Computed values

tungsten(IV) sulfide in P6₃/mmc, hexagonal, ε_biax = +3% in the (0001) plane, all other strains zero / LDA / calculated smallest direct gap 1.510 eV [experiment: unstrained WS2 (P63/mmc): smallest direct gap 1.97 eV (spectroscopic ellipsometry)]
Al₂GaN₃ in P3m1, trigonal, under biaxial strain of -1% in the (112̄0) plane / LAK / calculated smallest direct gap 4.021 eV [experiment: Al2GaN3 (alloy, P63mc): band gap 4.87 eV (film, optical transmittance and reflectance)]
In₂PSb in P4̄m2, tetragonal, at 3 GPa / HSE06 / calculated smallest direct gap 0.380 eV
Al₃GaN₄ in Pm, monoclinic, under biaxial strain of -2% in the (010) plane / PBE+D4 / calculated smallest direct gap 3.671 eV [experiment: Al0.75Ga0.25N (alloy, wurtzite, P63mc): band gap 5.25 eV (film, 300 K, deep-UV photoluminescence)]
InScY₆N₈ in R3̄m, rhombohedral / PBEsol / calculated smallest direct gap 0.774 eV
MgZn4S5 in R3m, +3% biaxial strain in the (0001) plane, other dimensions held / PBE0 / calculated smallest direct gap 3.698 eV
Al₂SeS, ultrathin sheet, isotropic in-plane strain of +1.5% / revPBE / calculated smallest direct gap 2.137 eV
4H-elemental silicon in P6₃/mmc, hexagonal, under biaxial strain of +3% in the (112̄0) plane / GW (G0W0 from PBE) / calculated smallest direct gap 1.642 eV [experiment: unstrained Si (diamond, Fd-3m): smallest direct gap 3.4 eV (approximate)]
MoW₂O₉ in Cmmm, orthorhombic, +1% uniaxial strain parallel to [100] / PBE / calculated smallest direct gap 0.960 eV
β-NaFeO2-type zinc germanium dinitride / PW91 / calculated smallest direct gap 1.803 eV [experiment: band gap 3.3 eV (approximate value)]
PbBaOS in R3m, rhombohedral / HSE06@PBE / calculated smallest direct gap 2.723 eV
ZnHg₃S₃Se in Pm, monoclinic, at the lattice parameters of Cd₃ZnS₃Se / PBE0 / calculated smallest direct gap 1.653 eV